Experiment gives unstrained BaSe (Fm-3m) a volume of 35.94 Å³/atom (diffraction). Within PBEsol, B1 barium monoselenide (+1.2% uniaxial deformation along [111]) is found to have a cell volume per atom of 35.2 Å³ per atom.